With GFN1-xTB (tight binding), we obtain for In₂Al₃P₄Sb [R3m] an average volume per atom of 23.7 Å^3/atom.
With DFT (LDA), we obtain for Sr₂CdPbS₄ [P2/m] an E_f of -1.53 eV/atom.
With DFT (PBEsol), we obtain for CrRh₂ [Cmcm] an average volume per atom of 12.7 Å^3/atom.
With hybrid DFT (HSE06), we obtain for MnCo₃B₂ [Fmm2] a net magnetization of 1.25 Bohr magnetons per atom.
With rVV10, we obtain for YLuGa₂Te₆ [Cm] an average volume per atom of 34.4 Å^3/atom.
Calculations on Ti3Mo3Ge2Si [P-62m] with PET-MAD-S 1.6 (machine-learned potential) yield an average volume per atom of 15.4 Å^3/atom.
Calculations on Ba4SeSH4 [Cmmm] with DFT (PBEsol) yield a mean clamped-ion dielectric constant of 5.304 and a polarization-averaged long-wavelength refractive index of 2.303.
With DFT (LDA), we obtain for GeSi3O8 [Pmmm] a calculated band gap of 4.04 eV.
Calculations on SrCaMg₄Zn₂Sn₂ [Amm2] with DFT (r2SCAN) yield a min. optical phonon freq. at Γ (imag. as negative) of 73.83 1/cm.
Calculations on geikielite (MgTiO3) [R-3] (-4.5% uniaxial strain along [0001]) with DFT (r2SCAN) yield an a of 5.101 Å, a c of 13.24 Å, a mass density of 4.012 g/cm3, a mean NN distance of 1.904 Å, a minimum first-shell distance around Mg of 2.024 Å and a largest Mg–ligand distance in the first coordination shell of 2.124 Å. In experiments on unstrained MgTiO3 (R-3), the density is 3.85 g/cm³. In experiments on unstrained MgTiO3 (geikielite, ilmenite type, R-3), a = 5.054, c = 13.898 Å (299 K, X-ray diffraction).
With SOGGA, we obtain for NaYS2 [P-3m1] an average volume per atom of 22.3 Å^3/atom. As measured, NaYS2 (R-3m) has a volume of 22.49 Å³/atom (302 K, diffraction).
With DFT (r2SCAN), we obtain for InAl5As3Sb3 [P3m1] (-1.5% biaxial strain in the (11-20) plane, other dimensions held) a min. optical phonon freq. at Γ (imag. as negative) of 33.90 1/cm.
With hybrid DFT (HSE06), we obtain for RuGa₂ [Fddd] (+2.25% (001) biaxial strain) a calculated direct band gap of 1.478 eV.
Calculations on BaAu₂GaGe [I4̄m2] with DFT (r2SCAN) yield an a of 4.624 Å, a c of 10.84 Å, a mass density of 9.654 g/cm3, a mean NN distance of 2.816 Å, a minimum first-shell distance around Ge of 2.630 Å and a largest Ge–ligand distance in the first coordination shell of 2.630 Å.
With LDA (VWN), we obtain for BaAu₂Ga₂ [I4/mmm] a DOS within ~0.2 eV of EF of 0.573 states/eV per atom.
With DFT (LDA), we obtain for Ga₃AlAs₄ [Pm] (remark: doubtful: it includes the strain energy of another functional's geometry) an E_f of -0.34 eV/atom.
Calculations on Ag2HgSnSe4 [I-42m] with SevenNet-l3i5 (machine-learned potential) yield an E_f of -0.25 eV/atom.
With EV93, we obtain for LiO [P6̄m2] a calculated direct band gap of 2.849 eV. Experimentally, LiO (P63/mmc) has an optical gap of 3.0 eV (powder, 295 K, UV/Vis diffuse reflectance).
With r²SCAN-L, we obtain for W₂Cu [Fmmm] an E_f of 0.28 eV/atom.
Calculations on Hg₅Se₄Te [R3m] with DFT (r2SCAN) yield an E_f of -0.23 eV/atom.
Calculations on Nb3Mn2Ag [P4/mmm] with SevenNet-0 (machine-learned potential) yield an average volume per atom of 16.0 Å^3/atom.
Calculations on Be₂RuH₆ [Fm3̄m] with DFT (PBEsol) yield an elastic tensor component C44 of 39.71 GPa, an isotropic Poisson ratio (VRH) of 0.362, a longitudinal wave velocity of the polycrystalline aggregate of 6.458 km/s, a transverse elastic wave velocity in the polycrystal of 3.004 km/s and a Debye characteristic temperature from elastic data of 556.1 K.
With hybrid DFT (HSE06), we obtain for Ti3N4 [R-3m] a calculated direct band gap of 0.570 eV.
Calculations on In₃AlSe₆ [R3] (+1.5% equibiaxial strain in (0001), other strain components zero) with DFT (PBEsol) yield a DOS within ~0.2 eV of EF of 0.133 states/eV per atom, a strain energy Es of 5.460 meV per atom and an average in-plane stress (σxx + σyy)/2 (tensile > 0) of 2.337 GPa.